First-principles data

ZrTiTe4 (space group P2/m), -1% uniaxial strain along [001] by rSCAN (remark: doubtful) → electronic DOS in a window of about ±0.2 eV centered on the Fermi energy 0.306 states/eV per atom
Y3NiZn2Al3 (space group P-62m), -2% uniaxial strain along [0001] by HSE06 → electronic DOS in a window of about ±0.2 eV centered on the Fermi energy 0.423 states/eV per atom
orthorhombic V<sub>2</sub>CoGa (space group Immm, #71), shear strain of +1.12% between the [001] and [010] directions by r2SCAN → electronic DOS in a window of about ±0.2 eV centered on the Fermi energy 0.914 states/eV per atom, average band velocity magnitude at E<sub>F</sub> 2.556 10⁵ m/s, strain-induced change in total energy 0.465 meV atom⁻¹, τ<sub>shear</sub> 1.062 GPa
orthorhombic RuCoCu<sub>2</sub>Al<sub>2</sub> (space group Fmm2, #42) by HSE06 → electronic DOS in a window of about ±0.2 eV centered on the Fermi energy 0.196 states/eV per atom, spin polarization P close to the Fermi level -7.75 %, highest spin magnetic moment among all atomic sites 2.348 μ_B
V5Se4 (space group I4/m) by vdW-DF-C09 → electronic DOS in a window of about ±0.2 eV centered on the Fermi energy 0.765 states/eV per atom
trigonal SrCaAu<sub>2</sub>Ga<sub>2</sub> (space group P-3m1, #164), uniaxial [0001] strain of -3%, laterally clamped by OFR2 (remark: doubtful: the k-mesh, or the interpolation on it, may be too coarse) → electronic DOS in a window of about ±0.2 eV centered on the Fermi energy 0.534 states/eV per atom
cubic Nb<sub>2</sub>MoIr (space group Fm-3m, #225) by SOGGA11 → electronic DOS in a window of about ±0.2 eV centered on the Fermi energy 0.882 states/eV per atom, average band velocity magnitude at E<sub>F</sub> 3.963 10⁵ m/s, isotropic shear modulus μ (Hill approximation) 79.29 GPa, Young's modulus E in the Hill approximation 213.4 GPa, C<sub>11</sub> 347.8 GPa, C<sub>12</sub> 171.6 GPa
manganese aluminum boride MAB phase, ε<sub>biax</sub> = -1.2% in the (100) plane by r2SCAN → electronic DOS in a window of about ±0.2 eV centered on the Fermi energy 0.309 states/eV per atom, spin polarization P close to the Fermi level 34.53 %, highest spin magnetic moment among all atomic sites 0.464 μ_B; vs measured: unstrained Mn2AlB2 (Cmmm): ordered moment = 0.71 μB (for Mn, 1.6 K, neutron powder diffraction)
Cr4Zn2CO (space group P-3m1) by MVS (remark: not the ground state; doubtful) → electronic DOS in a window of about ±0.2 eV centered on the Fermi energy 1.041 states/eV per atom
rhombohedral Zr<sub>5</sub>Si<sub>4</sub> (space group R-3m, #166), ε<sub>biax</sub> = +0.75% in the (0001) plane by SG4 → electronic DOS in a window of about ±0.2 eV centered on the Fermi energy 0.358 states/eV per atom, half-trace of the in-plane stress tensor (compression negative) 0.586 GPa
orthorhombic MgLa<sub>3</sub>O (space group Pmmm, #47) by r2SCAN+rVV10 → electronic DOS in a window of about ±0.2 eV centered on the Fermi energy 0.941 states/eV per atom
monoclinic DyHO<sub>2</sub> (space group P2<sub>1</sub>/m, #11) by N12 → electronic DOS in a window of about ±0.2 eV centered on the Fermi energy 1.622 states/eV per atom, spin polarization P close to the Fermi level -100 %, highest spin magnetic moment among all atomic sites 4.774 μ_B; vs measured: ordered moment = 9.4 μB (monoclinic, for Dy, 4.2 K)
orthorhombic Cd<sub>2</sub>HgSeTe<sub>2</sub> (space group Imm2, #44), in the unit cell of Pb<sub>2</sub>HgSeTe<sub>2</sub> by TASK (remark: doubtful: a control may not isolate what it is meant to, or may not be quite as described) → electronic DOS in a window of about ±0.2 eV centered on the Fermi energy 0.428 states/eV per atom
CaYPd4Si2P2 (space group P4mm), +3% uniaxial strain along [110] by HSE06 → electronic DOS in a window of about ±0.2 eV centered on the Fermi energy 0.285 states/eV per atom
tetragonal dimolybdenum nitride (space group I4<sub>1</sub>/amd, #141), [110] axis strained uniaxially by +0.8% by PBEsol → electronic DOS in a window of about ±0.2 eV centered on the Fermi energy 0.682 states/eV per atom, strain-induced change in total energy 0.912 meV atom⁻¹, axial stress under uniaxial loading (tensile positive) 3.195 GPa
monoclinic WIr<sub>3</sub>Co<sub>2</sub> (space group C2/m, #12) by r2SCAN → electronic DOS in a window of about ±0.2 eV centered on the Fermi energy 0.910 states/eV per atom, spin polarization P close to the Fermi level -37.26 %, highest spin magnetic moment among all atomic sites 1.727 μ_B
PdInSn (space group R3m) by r2SCAN → electronic DOS in a window of about ±0.2 eV centered on the Fermi energy 0.410 states/eV per atom, average band velocity magnitude at E<sub>F</sub> 7.974 10⁵ m/s
tetragonal strontium ferromolybdate (space group P4/mmm, #123) by PBEsol → electronic DOS in a window of about ±0.2 eV centered on the Fermi energy 0.293 states/eV per atom, spin polarization P close to the Fermi level -32.63 %, highest spin magnetic moment among all atomic sites 3.356 μ_B
rhombohedral IrCu<sub>5</sub> (space group R32, #155) by r2SCAN+SOC → electronic DOS in a window of about ±0.2 eV centered on the Fermi energy 0.480 states/eV per atom
W3SSe5 (space group Cm) by rev-vdW-DF2 → electronic DOS in a window of about ±0.2 eV centered on the Fermi energy 0.411 states/eV per atom
tetragonal MoGaOF<sub>2</sub> (space group P4/mmm, #123) by PBEsol → electronic DOS in a window of about ±0.2 eV centered on the Fermi energy 0.601 states/eV per atom, spin polarization P close to the Fermi level -15.26 %
orthorhombic HfTi<sub>2</sub>C<sub>4</sub> (space group Immm, #71), in the unit cell of HfTi<sub>2</sub>B<sub>4</sub> by SCAN+rVV10 → electronic DOS in a window of about ±0.2 eV centered on the Fermi energy 0.402 states/eV per atom
orthorhombic AgAu (space group Pmma, #51) by HSE06 → electronic DOS in a window of about ±0.2 eV centered on the Fermi energy 0.241 states/eV per atom, average band velocity magnitude at E<sub>F</sub> 13.64 10⁵ m/s
TaFe2 (space group Fd-3m) by BLYP → electronic DOS in a window of about ±0.2 eV centered on the Fermi energy 1.234 states/eV per atom, spin polarization P close to the Fermi level -29.88 %, highest spin magnetic moment among all atomic sites 1.577 μ_B
HfTa2WC3 (space group R3m) by vdW-DF-C09 → electronic DOS in a window of about ±0.2 eV centered on the Fermi energy 0.331 states/eV per atom
Hf3NbFe4 (space group P4/mmm) by PBEsol → electronic DOS in a window of about ±0.2 eV centered on the Fermi energy 0.616 states/eV per atom, spin polarization P close to the Fermi level 54.98 %, highest spin magnetic moment among all atomic sites 0.676 μ_B, magnetocrystalline anisotropy energy (MAE, easy axis positive) 0.007 meV atom⁻¹, MCA energy density (+ easy axis, − easy plane) 0.073 MJ/m³, orbital contribution to the magnetic moment of the most magnetic element 0.009 μ_B
trigonal Ni<sub>3</sub>Co<sub>4</sub>Pt<sub>3</sub> (space group P3m1, #156) by LDA → electronic DOS in a window of about ±0.2 eV centered on the Fermi energy 1.209 states/eV per atom, spin polarization P close to the Fermi level -68.38 %, highest spin magnetic moment among all atomic sites 1.785 μ_B
tetragonal CuTi<sub>4</sub>Al<sub>5</sub> (space group P4/mmm, #123), shear strain of +1.5% between the [001] and [110] directions by r2SCAN+D3(BJ)-ATM → electronic DOS in a window of about ±0.2 eV centered on the Fermi energy 0.649 states/eV per atom, strain-induced change in total energy 1.376 meV atom⁻¹, τ<sub>shear</sub> 1.927 GPa
TiNbCo5Al (space group Pmm2) by MS1 (remark: doubtful: the cells may be in different spin or electronic states, so their differences needn't come from the stated change) → electronic DOS in a window of about ±0.2 eV centered on the Fermi energy 0.671 states/eV per atom
LaAgIn2Al (space group I-4m2) by HSE06 → electronic DOS in a window of about ±0.2 eV centered on the Fermi energy 0.209 states/eV per atom
tetragonal K<sub>2</sub>CuAuBr<sub>6</sub> (space group I4/mmm, #139), in the unit cell of K<sub>2</sub>CuAuCl<sub>6</sub> by r2SCAN → electronic DOS in a window of about ±0.2 eV centered on the Fermi energy 0.154 states/eV per atom
Nb5Ir (space group Cmmm), at 12 GPa by MS-B86bl → electronic DOS in a window of about ±0.2 eV centered on the Fermi energy 0.551 states/eV per atom